Calculated properties

Q: What does GGA-PBEsol give for BaGaInS4 (space group P4/nbm) (on the lattice of SrGaInS4) (remark: without LO-TO splitting)?
A: The ω_max(Γ) is 374 cm-1.

Task: estimate the DFT-LDA result for rhombohedral ZnSiO₃ (space group R3c).
Answer: volume 8.2 Å³/atom
As measured, ZnSiO3 (C2/c) has a volume of 11.05 Å³/atom (diffraction).

Task: estimate the r2SCAN meta-GGA result for cubic CaSiO₃ perovskite (+2% [001] uniaxial strain).
Answer: εs 22.1
In experiments on unstrained CaSiO3 (wollastonite, P-1), the static permittivity is 6.6 (ceramic, at 1 MHz).

Q: What does BLYP give for tetragonal MgNaBN₂ (space group I4̄m2)?
A: The calculated direct gap Eg,dir is 2.779 eV.